Simulation summary

HISS predicts that a (100)-oriented surface of tetragonal Au2Zr (I4/mmm) (7.1 Å film) (remark: doubtful: it includes the strain energy of another functional's geometry) has a surface energy per unit area of 1.98 J/m².
B1WC gives a neutral sulfur monovacancy (V(S)) (site 3 of 3) in trigonal Zn6S3Se2Te (P3m1) (36-atom cell) a calculated widest band gap in the vicinity of the Fermi level of 1.181 eV and a calculated occupied-unoccupied gap of 1.181 eV.
r²SCAN predicts that the (100) surface of Sn2HgS3 (I4/mmm) (5.9 Å film) has a surface energy per unit area of 0.45 J/m².
HSE06 gives a (10-10)-oriented surface of rhombohedral BeCs4P2 (R-3m) (5.2 Å film) (remark: doubtful: two programs disagree under PBEsol) an E_vac − E_CBM of 1.12 eV.
r²SCAN predicts that Al substituting for Zn in Zr2CoZn (P4/mmm) (1 in 8) has an average DOS within approximately ±0.4 eV of the Fermi level of 0.578 states/eV per atom, a total spin moment per cell of 0.002 Bohr magnetons and a largest single-site spin moment (m_max) of 1.619 Bohr magnetons.
LDA gives rhombohedral Sc2AsPO6 (R3m) a cell volume per atom of 13.7 Å³ per atom.
HSE06 gives a neutral H interstitial in In7P3As4 (Imm2) (28-atom cell, from the pure elements) (remark: doubtful: it includes the strain energy of another functional's geometry) a defect formation enthalpy ΔHf of 1.83 eV.
r²SCAN gives a neutral molybdenum monovacancy (V(Mo)) in cubic MoTiBa2O6 (Fm-3m) (40-atom cell) (remark: doubtful) an average DOS within approximately ±0.4 eV of the Fermi level of 0.123 states/eV per atom.
v2-sregTM gives monoclinic Pt2IrS6 (C2/m) an average DOS within approximately ±0.4 eV of the Fermi level of 0.441 states/eV per atom.
r²SCAN gives a (010) film of WPt2 (about 8 Å thick, with Pd for the outermost Pt) an average DOS within approximately ±0.2 eV of the Fermi level of 0.923 states/eV per atom.
r²SCAN predicts that a silicon substitutional on phosphorus (Si(P)) (site 3 of 3) in rhombohedral Al3Ga4P3Sb4 (R3m) (16.7% Si) has an a-axis lattice constant of 4.142 Å, a unit-cell parameter c of 71.78 Å, an avg. dopant–NN distance (4 neighbors) of 2.470 Å and a volume change per atom of 0.666 %.
LDA predicts that barite-type TlO4Cl (remark: doubtful: it includes the strain energy of another functional's geometry) has an E_form of -0.44 eV/atom. In experiments on it, the formation enthalpy is -0.238 eV/atom (orthorhombic, 298 K).
optB88-vdW predicts that a phosphorus substitutional on selenium (P(Se)) in rhombohedral LaSrAsSe (R3m) (1 in 7) (remark: doubtful) has a total spin moment per cell of 0.183 Bohr magnetons and a largest single-site spin moment (m_max) of 0.025 Bohr magnetons.
SevenNet-0+D3(BJ) (machine-learned potential) predicts that monoclinic BiSc2SbSe6 (Cm) has an E_form of -1.02 eV/atom.
LDA gives selenium on a lattice site (Se(Si)) (site 1 of 3) in open-framework Si (Si24) (1 in 36) (remark: doubtful) a total spin moment per cell of 0.000 Bohr magnetons.
r²SCAN predicts that a neutral yttrium monovacancy (V(Y)) in rhombohedral BiYMg2O6 (R3) (40-atom cell, from the pure elements) has a defect formation enthalpy ΔHf of 14.09 eV.
AK13 predicts that a phosphorus substitutional on silicon (P(Si)) (next to 2 Ge and 2 Si) in monoclinic GeSi2 (P2/m) (1 in 16) has a calculated widest band gap in the vicinity of the Fermi level of 1.181 eV and a calculated occupied-unoccupied gap of 0.000 eV.
optB88-vdW gives a neutral molybdenum-on-rhenium antisite defect (Mo(Re)) (next to 6 S) in monoclinic ReMoS3Se (Cm) (24-atom cell, from the pure elements) (remark: doubtful: it includes the strain energy of another functional's geometry) a defect formation enthalpy ΔHf of -1.67 eV.
GGA-PBEsol predicts that tetragonal AgHf (P4/nmm) has an average DOS within approximately ±0.2 eV of the Fermi level of 0.523 states/eV per atom and an avg. Fermi velocity vF of 4.944 10⁵ m/s.
HSE03 gives a (110)-oriented surface of tetragonal CrGeO4 (I41md) (8.8 Å film) a largest single-site spin moment (m_max) of 1.960 Bohr magnetons.
HSE06 gives a silicon substitutional on germanium (Si(Ge)) in monoclinic CdCu2GeSe2Te2 (C2) (1 in 4) (remark: doubtful: it includes the strain energy of another functional's geometry) a substitution energy of -0.25 eV.
GGA-PBEsol predicts that a silicon substitutional on phosphorus (Si(P)) (site 3 of 3) in monoclinic Pt4SrP6 (C2/c) (1 in 24) has a calculated widest band gap in the vicinity of the Fermi level of 0.220 eV and a calculated occupied-unoccupied gap of 0.000 eV.
PET-OMat-S (machine-learned potential) predicts that triclinic PtCo2Ni2Fe11 (P1) (close pair) has an energy change ΔE on forming the pair from isolated defects of -0.072 eV.
rMS-RPBEl gives a bismuth substitutional on silicon (Bi(Si)) in monoclinic MgCa2Li4Si2N6 (C2/m) (1 in 4) (remark: doubtful: it includes the strain energy of another functional's geometry) a substitution energy of 7.27 eV.
BEEF-vdW gives a (110)-oriented film of Al2CuAg3 (about 9 Å thick (on the ordered crystal's own axes), with Ir for the outermost Ag) a calculated band gap of 0.00 eV.
r²SCAN predicts that a (10-10)-oriented surface of hexagonal Cu2AuY3Mg3 (P-62m) (19.2 Å film) has a surface energy per unit area of 1.27 J/m².
GGA-PBEsol gives a neutral lead-on-cadmium antisite defect (Pb(Cd)) in monoclinic CdPbSrO2Cl2 (Cm) (28-atom cell, from the pure elements) a defect formation enthalpy ΔHf of 0.72 eV.
LDA gives TiNbWAl (F-43m) an average DOS within approximately ±0.2 eV of the Fermi level of 0.350 states/eV per atom and an avg. Fermi velocity vF of 1.934 10⁵ m/s.
vdW-DF3-opt1 predicts that a neutral oxygen interstitial (O(i)) in triclinic SnPb7S6Se2 (P-1) (32-atom cell) has a calculated widest band gap in the vicinity of the Fermi level of 0.282 eV and a calculated occupied-unoccupied gap of 0.282 eV.
GGA-PBEsol predicts that tetragonal AuK5O2Te (P4/mmm) has a mean high-frequency relative permittivity of 3.400 and a static refractive index n(0) averaged over directions of 1.844.
HSE12s predicts that rhombohedral Ni4FeHf (R3m) (remark: doubtful: the cell isn't fully relaxed) has a cell volume per atom of 13.5 Å³ per atom.
r²SCAN predicts that Li2MnF5 (C2/c) has an a-axis lattice constant of 9.916 Å, a lattice parameter b of 4.945 Å and a unit-cell parameter c of 7.379 Å. As measured, Li2MnF5 (C2/c) has a = 10.016, b = 4.948, c = 7.408 Å (on the paper's own axes).